| compound | symmetry | case | functional | result | expt. |
|---|---|---|---|---|---|
| tetragonal Rh2CeP2 | P4/nmm | - | r2SCAN | volumetric mass density 8.23 g/cm^3; ΔE vs. competing phases -19 meV atom⁻¹; E_coh 5.56 eV atom⁻¹; DOS at EF 0.59 per eV per atom | - |
| cubic InPd6Gd | Fm-3m | - | r2SCAN | formation enthalpy -0.66 eV atom⁻¹ | - |
| AlNb2C MAX phase | - | compare: mixture | RPBE | RPBE equilibrium volume 14.88 Å³/atom; E_form (GGA-RPBE) -0.526 eV atom⁻¹ | - |
| hexagonal potassium trichloronickelate(II) | P63/mmc | - | r2SCAN+U+rVV10 fit to orders | Weiss constant from a fit to ordered spin states -40 K | - |
| monoclinic TaSr2TlO6 | P21/c | - | HSE06 | calculated bandgap 3.76 eV | - |
| cubic RuTcTa2 | Fm-3m | - | r2SCAN | volume per atom 15.8 Å³/atom | - |
| TlAs4O6Br | P6/mmm | - | rev-vdW-DF2 | volumetric mass density 5.08 g/cm^3; ΔE vs. competing phases -2 meV atom⁻¹ | - |
| layered perovskite MgRb2F4 | - | - | r2SCAN0 | volume per atom 15.9 Å³/atom | - |
| orthorhombic Zn2AgLiF6 | Immm | - | r2SCAN | calculated bandgap 2.23 eV | - |
| rhombohedral strontium hafnium oxide | R-3c | - | PBE | volume per atom 14.0 Å³/atom | - |
| orthorhombic Ti2CeN4 | Cmcm | - | PBE | modulus of elasticity in shear 118 GPa; Young's modulus E 295 GPa | - |
| CrB | I41/amd | - | r2SCAN | volume per atom 10.2 Å³/atom | CrB (Cmcm): volume = 8.55 Å³/atom (diffraction) |
| hexagonal Be3Zr2Si | P63/mmc | - | PBE | formation enthalpy -0.33 eV atom⁻¹ | - |
| orthorhombic diiron triselenide | Pmmn | - | PBE | volume per atom 25.3 Å³/atom | - |
| rhombohedral LaAlB2O6 | R-3 | gap: HSE06, wavelength: 589, thickness: 500 | r2SCAN with independent particles and HSE06's gap | independent-particle electronic dielectric constant 3.02 | - |
| rhombohedral FeBaO3 | R3m | - | r2SCAN+U | volumetric mass density 6.08 g/cm^3 | FeBaO3 (perovskite type): density = 6.303 g/cm³ (X-ray cell volume) |
| Ti3O5 | C2/m | - | PBE | volumetric mass density 4.21 g/cm^3; ΔE vs. competing phases -8 meV atom⁻¹; E_coh 6.89 eV atom⁻¹; DOS at EF 0.44 per eV per atom | density = 4.21 g/cm³ (298 K), cohesive energy = 6.5978 eV per atom (monoclinic, 0 K) |
| monoclinic Mn3CsO6 | Cm | - | r2SCAN | volume per atom 15.5 Å³/atom | - |
| cubic Pt2Sc | Fd-3m | - | r2SCAN | formation enthalpy -1.01 eV atom⁻¹ | - |
| tetragonal BePd2Ni2 | I4/mmm | - | r2SCAN | formation enthalpy -0.23 eV atom⁻¹ | - |
| tetragonal SnCs2SiTe4 | I-42m | - | r2SCAN+rVV10 | formation enthalpy -0.66 eV atom⁻¹ | - |
| rhombohedral InCuRb2Cl6 | R3 | - | r2SCAN+rVV10 | formation enthalpy -1.66 eV atom⁻¹ | - |
| triclinic Fe2Co2Cs3O8 | P1 | transition: Curie | r2SCAN+U fit to orders | mean-field Curie temperature from energy mapping 2005 K | - |
| rhombohedral disilicon hexaiodide | R-3 | - | rev-vdW-DF2 | volumetric mass density 4.17 g/cm^3; ΔE vs. competing phases -17 meV atom⁻¹ | - |